## GaNaSe2 (I-42d)
r2SCAN meta-GGA results
net spin moment: 0.0 μB/atom

## HoIn4Tl2 (Cmmm)
r2SCAN meta-GGA results
volume per atom: 26 Å³ per atom

## AuBaBiTl2 (Cmcm)
r2SCAN meta-GGA results
volume per atom: 32 Å³ per atom

## Zr3C2Bi2 (R-3m)
r²SCAN+rVV10 results
hyperbolic window width ΔE: 0.29 eV
C*ab: 4
CIELAB lightness: 78
CIELAB a*: 0.00
colour coordinate b*: 4
lowest of the three principal plasma energies: 0.91 eV

## In3K2 (I4/mmm)
r²SCAN+rVV10 results
volume per atom: 35 Å³ per atom

## Na2Ca(CO3)2 (P1)
HSE06 hybrid DFT results
calculated VBM–CBM gap: 6.2 eV

## Ba3Hf2O7 (I4/mmm)
r2SCAN meta-GGA results
low-frequency dielectric constant: 30

## CoLi2O3 (C2/m)
r²SCAN+U results
largest local moment: 0.93 μB
magnetic polarization J: 0.00 T
ferromagnetic stabilization energy relative to the lowest competing magnetic order: -5 meV per magnetic atom

## Se2SnSr (Pm)
r²SCAN+rVV10 results
crystallographic density Dx: 5.14 g/cm3
atomisation energy per atom: 4.12 eV per atom

## H2Na2Pt (Immm)
r2SCAN meta-GGA results
formation energy per atom: -0.4 eV per atom

## H3KZn (R3m)
r2SCAN meta-GGA results
formation energy per atom: -0.1 eV per atom

## Cu3Au-type Ir3Pa
PBEsol, at 300 K with vibrations results
mean atomic volume at T = 300 K from the PBEsol functional with lattice vibrations: 16.55 Å³ per atom
observed: volume 16.57 Å³/atom (diffraction)

## AsI4LaLi4 (I4/mmm)
r²SCAN+rVV10 results
remark: or more
m*e along the heaviest axis: 50 m₀
hole effective mass in the heaviest direction: 50 m₀

## IO2Ta (Cmcm)
r2SCAN meta-GGA results
high-frequency dielectric constant: 5.52

## iodide sodalite (Al3INa4O12Si3)
r2SCAN meta-GGA results
optical dielectric constant calculated with r2SCAN: 2.35

## BiBr3 (R-3)
r²SCAN+rVV10 results
low-frequency dielectric constant: 12